Simulation summary

r2SCAN+D3 run on CuLaOTe [P4/nmm] finished: computed Eg^dir = 1.45 eV [expt.: band gap 2.4 eV (powder, optical measurement)]
PBE+D3 run on CsTbCdSe3 [Cmcm] finished: atomic volume = 31.0 Å3/atom [expt.: volume 31.23 Å³/atom (153 K, diffraction)]
optB88-vdW run on tetragonal CeC2 finished: local spin moment on Ce = 0.00 μ_B [expt.: ordered moment 1.74 μB (tetragonal, for Ce, 4.2 K)]
PET-OMat (a learned potential that was trained on PBE), at its own relaxed structure and not DFT's run on AlRe2 [I4/mmm] finished: atomic volume = 14.5 Å3/atom
DFT-r2SCAN run on alpha-TeO2 finished: length of lattice vector a = 4.845 Å, c = 7.700 Å [expt.: a = 4.79 Å (α (paratellurite), single crystal)]
rev-vdW-DF2 run on alunite (KAl3S2O14H6) finished: atomic volume = 9.4 Å3/atom [expt.: volume 9.42 Å³/atom (diffraction)]
revPBE+D3 run on GaN finished: highest Γ-point phonon frequency including LO-TO splitting = 720 cm⁻¹ [expt.: zone-centre LO phonon 743 cm⁻¹ (wurtzite, E1)]
BEEF-vdW run on CrNaSi2O6 pyroxene finished: elastic constant C33 = 272 GPa, elastic constant C44 = 66.5 GPa, elastic constant C66 = 90.7 GPa
DFT-r2SCAN run on trirutile-type Ta2NiO6 finished: magnetic moment per atom = 0.22 μB per atom
vdW-DF3-opt2 run on RbC8 [Fddd] finished: longitudinal velocity of sound = 8.82 km/s, transverse sound velocity = 5.29 km/s, Debye temperature = 351 K [expt.: Debye temperature 361.9 K (calorimetric, low-temperature calorimetry)]
PBE+U run on 6H-B phase of NiBa3Sb2O9 (remark: of the electrons alone, at long wavelengths) finished: RI = 2.20, birefringence Δn = 0.0541
DFT-HSE06 run on ZrGeTe4 [Cmc2_1] finished: length of lattice vector a = 4.009 Å, unit-cell parameter b = 17.167 Å, c = 11.050 Å [expt.: a = 3.979, b = 15.93, c = 10.996 Å (150 K, diffraction, on the paper's own axes)]
HSE06, corrected for spin-orbit coupling run on Mn3Ta2O8 [I41/a] finished: computed energy band gap = 3.81 eV
B3LYP run on CrPbO4 [P2_1/c] finished: length of lattice vector a = 6.986 Å, unit-cell parameter b = 7.717 Å, c = 8.837 Å, unit cell parameter beta = 126.62 degrees [expt.: b = 7.434 Å (290 K, time-of-flight neutron powder diffraction, on the paper's own axes)]
BEEF-vdW run on Na2B8O13 [P2_1/c] finished: formation energy = -2.40 eV per atom [expt.: formation enthalpy -2.6645 eV/atom (298 K)]
SCAN run on WLi2O4 [R-3] finished: length of lattice vector a = 14.299 Å, c = 9.530 Å [expt.: a = 14.361 Å (trigonal, 300 K, powder XRD)]
PET-OMATPES (a learned potential that was trained on r2SCAN), at its own relaxed structure and not DFT's run on hexagonal Laves phase Al2Zr finished: atomic volume = 17.6 Å3/atom
MS2 run on CsIO3 [R3m] finished: length of lattice vector a = 6.636 Å, c = 8.120 Å [expt.: a = 6.605, c = 8.087 Å (296 K, diffraction)]
DFT-HSE06 run on Nb2MnO6 [Pbcn] finished: length of lattice vector a = 14.447 Å, unit-cell parameter b = 5.785 Å, c = 5.066 Å [expt.: a = 14.424, b = 5.761, c = 5.084 Å (diffraction, on the paper's own axes)]
revPBE+D3 run on B2 CoTi [Pm-3m] finished: local spin moment on Ti = 0.01 μ_B, local spin moment on Co = 0.91 μ_B
DFT-HSE06 run on perovskite ScNdO3 finished: polycrystalline shear modulus G = 89.6 GPa, E_iso = 229 GPa, Poisson coefficient ν in the isotropic approximation = 0.280, elastic constant C11 = 294 GPa, elastic constant C12 = 116 GPa, elastic constant C13 = 127 GPa
r2SCAN0 run on AlB2-type ScB2 finished: atomic volume = 10.0 Å3/atom [expt.: volume 10.08 Å³/atom (diffraction)]
DFT-PBEsol run on SmNaP2S6 [P2_1/c] finished: length of lattice vector a = 11.589 Å, unit-cell parameter b = 7.301 Å, c = 10.954 Å, unit cell parameter beta = 112.00 degrees
revPBE+D3 run on Rh finished: bulk elastic modulus = 292 GPa [expt.: bulk modulus 270.4 GPa (measurement temperature between 1 and 300 K)]
optB86b-vdW run on half-Heusler LuPtBi [F-43m] finished: formation energy = -0.96 eV per atom
DFT-r2SCAN run on GaCd2AgS4 [Pmn2_1] finished: atomic volume = 23.5 Å3/atom [expt.: volume 23.30 Å³/atom (293 K, diffraction)]
DFT-HSE06 run on BaHo2CuO5 [Pnma] (remark: 4f levels left out) finished: computed Eg^dir = 3.77 eV
DFT-PBEsol run on ThSi [Pnma] finished: formation energy = -0.73 eV per atom [expt.: formation enthalpy -128 kJ/mol (orthorhombic, 298 K)]
B3LYP run on pyrite FeS2 [Pa-3] finished: formation energy = -0.39 eV per atom [expt.: formation enthalpy -171.5 kJ/mol (pyrite, 298 K)]
BLYP run on alpha-CuN3 finished: electronic dielectric constant = 1.75
optB86b-vdW run on CuNb3O8 [P21/c] finished: formation energy = -2.51 eV per atom
RPA run on alpha-Cr2O3, lattice parameters and atomic positions from r2SCAN+U (remark: from antiferromagnetic bcc Cr and O₂ molecules) finished: formation energy = -2.29 eV per atom [expt.: formation enthalpy -1140 kJ/mol]